{"compound": "orthorhombic iron cobalt boride Fe3CoB2", "space_group": "Fmm2", "method": "HSE", "average DOS within approximately ±0.2 eV of the Fermi level [states/eV per atom]": 0.302, "spin polarization near the Fermi level [%]": -19.32, "largest local magnetic moment (spin contribution) [Bohr magnetons]": 3.102}
{"compound": "TiNH", "space_group": "F-43m", "system": "+1.5% shear strain between [001] and [110]", "method": "r²SCAN", "remark": "without LO-TO splitting", "maximum zone-center phonon frequency (no LO-TO splitting) [cm^-1]": 1200}
{"compound": "Zn3Al", "space_group": "Imm2", "method": "GGA-PBEsol", "D_calc [g/cm^3]": 6.203, "mean nearest-neighbor separation [Å]": 2.654, "lattice parameter a [Å]": 2.669, "b-axis length [Å]": 9.752, "lattice parameter c [Å]": 4.590, "mean bond length between the Zn site and its 12 nearest neighbours [Å]": 2.770}
{"compound": "monoclinic Rh-Pt-Ga compound Rh3PtGa2", "space_group": "P2/m", "system": "(001) biaxial strain, ε = +1%", "method": "r²SCAN", "lattice parameter a [Å]": 4.582, "b-axis length [Å]": 2.880, "lattice parameter c [Å]": 6.499, "D_calc [g/cm^3]": 12.61, "mean nearest-neighbor separation [Å]": 2.564, "minimum first-shell distance around Pt [Å]": 2.631}
{"compound": "cubic Mg-V-Fe compound MgVFe4", "space_group": "F-43m", "method": "PBEsol+SOC", "remark": "doubtful", "calculated bandgap [eV]": 0.00}
{"compound": "hexagonal W-Pt compound WPt3", "space_group": "P63/mmc", "method": "PET-OMat-S (machine-learned potential)", "remark": "without LO-TO splitting", "maximum zone-center phonon frequency (no LO-TO splitting) [cm^-1]": 180}
{"compound": "tetragonal Cd2GeSiP4", "space_group": "I-4", "method": "WC", "calculated bandgap [eV]": 1.21}
{"compound": "tetragonal Ga2AlBN4", "space_group": "P-42m", "method": "SOGGA", "hole effective mass (harmonic mean over directions) [mₑ]": 0.615, "shear modulus (VRH average) [GPa]": 139.4, "polycrystalline Young's modulus (Hill) [GPa]": 347.7, "single-crystal elastic constant C11 [GPa]": 358.4, "single-crystal elastic constant C12 [GPa]": 164.3}
{"compound": "alpha-AgGaO2", "space_group": "R-3m", "method": "LDA", "formation energy per atom [eV atom⁻¹]": -1.51}
{"compound": "LuScCu2O2Te2", "space_group": "P4mm", "method": "GGA-PBEsol", "average volume per atom [Å³/atom]": 16.9}
{"compound": "trigonal Ca-Mg-Bi compound CaMg2Bi2", "space_group": "P-3m1", "system": "(0001) biaxial strain, ε = +1.5%", "method": "PET-OMAD-S (machine-learned potential)", "average volume per atom [Å³/atom]": 30.1, "lab value": "unstrained CaMg2Bi2 (P-3m1): volume 29.57 Å³/atom (173 K, diffraction)"}
{"compound": "cubic Zr-Pt-Sn compound ZrPtSn", "space_group": "F-43m", "system": "-3% axial strain in the [001] direction", "method": "LDA", "calculated bandgap [eV]": 0.85}
{"compound": "triclinic Ba2Sr2Ti2Te3Se5", "space_group": "P1", "method": "evGW0@r2SCAN", "calculated bandgap [eV]": 3.19}
{"compound": "VAg", "space_group": "P4/nmm", "method": "TM", "average DOS within approximately ±0.2 eV of the Fermi level [states/eV per atom]": 0.964}
{"compound": "trigonal Cd4Hg2STe5", "space_group": "P3m1", "method": "PET-OMat-S+D3(BJ) (machine-learned potential)", "formation energy per atom [eV atom⁻¹]": -0.27}
{"compound": "orthorhombic In2SbAsS6", "space_group": "Pmn21", "method": "r²SCAN", "average volume per atom [Å³/atom]": 24.6}
{"compound": "monoclinic Ge4S2SeTe", "space_group": "Cm", "system": "under 2 GPa pressure", "method": "HLE16", "calculated minimum vertical band gap [eV]": 0.549}
{"compound": "Cs2GeCl2I2", "space_group": "I4/mmm", "method": "r²SCAN", "lowest zone-center optical phonon frequency (negative if imaginary) [cm^-1]": -164.8, "average ε_∞": 4.110, "polarization-averaged long-wavelength refractive index": 2.027}
{"compound": "orthorhombic magnesium mercury zinc telluride Mg2HgZnTe4", "space_group": "Pmm2", "system": "(100) biaxial strain, ε = +1.6%", "method": "LDA", "E_strain [meV per atom]": 3.744, "average in-plane stress (tensile positive) [GPa]": 1.169}
{"compound": "orthorhombic ordered Hg0.5Zn0.5S", "space_group": "Pmn21", "method": "GGA-PBEsol", "average volume per atom [Å³/atom]": 22.0}
{"compound": "tetragonal Pt-Pd-Au compound PtPd2Au", "space_group": "P4/mmm", "method": "HSEsol", "average volume per atom [Å³/atom]": 15.1}
{"compound": "orthorhombic RbCsNa2SeS", "space_group": "Imm2", "method": "rev-vdW-DF2", "calculated bandgap [eV]": 2.09}
{"compound": "cubic calcium oxide CaO", "space_group": "F-43m", "method": "HSE", "calculated bandgap [eV]": 4.73, "lab value": "CaO (Fm-3m): band gap 7.03 eV"}
{"compound": "rhombohedral Al4C3", "system": "-0.5% axial strain in the [1-100] direction", "method": "PET-OMat-S (machine-learned potential)", "lattice thermal conductivity (κ_xx + κ_yy + κ_zz)/3 at room temperature [W/(m·K)]": 22.41, "phonon thermal conductivity κ_ph in the plane normal to c at room temperature [W/(m·K)]": 24.01, "lattice thermal conductivity parallel to c (300 K) [W/(m·K)]": 19.22, "Tr(κ_L)/3 at room temperature with zero isotopic mass variance [W/(m·K)]": 22.46}
{"compound": "orthorhombic La-Ag-Zn compound LaAg4Zn", "space_group": "Cmmm", "method": "SCAN+rVV10", "formation energy per atom [eV atom⁻¹]": -0.22}
{"compound": "trigonal sodium titanium fluoride Na2TiF6", "space_group": "P-31m", "method": "r²SCAN", "D_calc [g/cm^3]": 3.011, "mean nearest-neighbor separation [Å]": 1.968, "lattice parameter a [Å]": 5.353, "lattice parameter c [Å]": 4.619, "average distance between Na and its 6 nearest neighbours [Å]": 2.282, "lab value": "Na2TiF6 (hexagonal, P-3m1): density 2.78 g/cm³"}
{"compound": "monoclinic Ca2CdI2Br4", "space_group": "C2/m", "method": "r2SCAN+D3(BJ)", "formation energy per atom [eV atom⁻¹]": -1.95}
{"compound": "rhombohedral scandium gold sulfide ScAuS2", "space_group": "R3m", "method": "vdW-DF3-opt1", "hole effective mass (harmonic mean over directions) [mₑ]": 0.386, "relative energy vs. the R-3m polymorph [meV per atom]": 89.99}
{"compound": "trigonal rubidium lithium zinc fluoride RbLiZnF6", "space_group": "P312", "system": "+1.5% axial strain in the [0001] direction", "method": "HSE", "calculated bandgap [eV]": 0.00}
{"compound": "monoclinic ordered Mg0.8Cd0.2O", "space_group": "C2/m", "method": "AM05", "remark": "doubtful", "hole effective mass (harmonic mean over directions) [mₑ]": 1.944}
{"compound": "Ba3Al2", "space_group": "P-3m1", "system": "on the lattice of Ba3Mg2", "method": "HSE", "calculated bandgap [eV]": 0.00}
{"compound": "MgCd3Hg2S6", "space_group": "P3m1", "method": "N12", "single-crystal elastic constant C13 [GPa]": 41.29, "single-crystal elastic constant C33 [GPa]": 92.91, "single-crystal elastic constant C44 [GPa]": 16.44, "Hill-averaged Poisson ratio": 0.355, "aggregate compressional wave velocity V_P [km s⁻¹]": 3.941, "isotropic aggregate V_S [km s⁻¹]": 1.869}